First-principles data

CsCl-type CaCd was studied in PET-OMat-S (machine-learned potential), where its V/N equals 28.6 Å^3/atom.
Within GGA-PBE, Nb3VO8 (space group C222) is found to have a V/N of 11.7 Å^3/atom.
C (space group R-3m) was studied in DFT-LDA, where its V/N equals 9.0 Å^3/atom. In the lab, C (Fd-3m) shows a volume of 5.67 Å³/atom (293 K, diffraction).
ScGaO3 (space group R3c) was studied in MACE-MPA-0 (machine-learned potential), where its V/N equals 11.0 Å^3/atom.
Within GGA-PBE, Nb2VN3 (space group Pmn21) is found to have a V/N of 10.2 Å^3/atom.
Sr2AlGaGe2 (space group Pmm2) was studied in r²SCAN, where its V/N equals 25.2 Å^3/atom.
Cs2Mg2Br3I3 (space group P-6m2) was studied in PET-OMat-S (machine-learned potential), where its V/N equals 40.2 Å^3/atom.
Within GGA-PBE, ordered Ta0.5Nb0.5N (space group Imm2) is found to have a V/N of 10.9 Å^3/atom.
Within MACE-MPA-0+D3(BJ) (machine-learned potential), Bi2SSe2 (space group R-3m) is found to have a V/N of 27.2 Å^3/atom.
Within rev-vdW-DF2, GeBi2Se4 (space group R3m) is found to have a V/N of 27.3 Å^3/atom.
IrPtCu2Al8 (space group P422) was studied in PET-MAD-S 1.6 (machine-learned potential), where its V/N equals 15.3 Å^3/atom.
Within DFT-LDA, orthorhombic PtSi is found to have a V/N of 14.8 Å^3/atom. In the lab, it shows a volume of 14.79 Å³/atom (diffraction).
LiBiCl2Br2 (space group Cmmm) was studied in PBE+D3(BJ), where its V/N equals 28.3 Å^3/atom.
Within r²SCAN, CaSiGe (space group R3m) is found to have a V/N of 23.1 Å^3/atom.
TaNbW2S7O (space group Cm) was studied in r²SCAN, where its V/N equals 18.5 Å^3/atom.
Within GGA-PBE, SrBaIrO4 (space group I4mm) is found to have a V/N of 15.0 Å^3/atom.
ZnSiO3 (space group C2/m) was studied in MACE-MPA-0 (machine-learned potential), where its V/N equals 9.9 Å^3/atom. As measured, ZnSiO3 (C2/c) has a volume of 11.05 Å³/atom (diffraction).
GaAlPSb (space group R3m) was studied in SevenNet-0 (machine-learned potential), where its V/N equals 25.3 Å^3/atom.
Within GGA-PBE, InAlO3 (space group Imma) is found to have a V/N of 10.3 Å^3/atom.
TiNbCN (space group P3m1) was studied in PET-OMAD-S (machine-learned potential), where its V/N equals 10.5 Å^3/atom.
NbP (space group I41md) was studied in GGA-PBE, where its V/N equals 16.0 Å^3/atom.
InGa2AlP4 (space group Aem2) was studied in PET-OMat-S (machine-learned potential), where its V/N equals 22.1 Å^3/atom.
ZrHf5C5N (space group Cm) was studied in GGA-PBEsol, where its V/N equals 12.2 Å^3/atom.
Within MACE-MPA-0 (machine-learned potential), BaSb2O6 (space group P-31m) is found to have a V/N of 16.4 Å^3/atom. In the lab, it shows a volume of 15.59 Å³/atom (294 K, diffraction).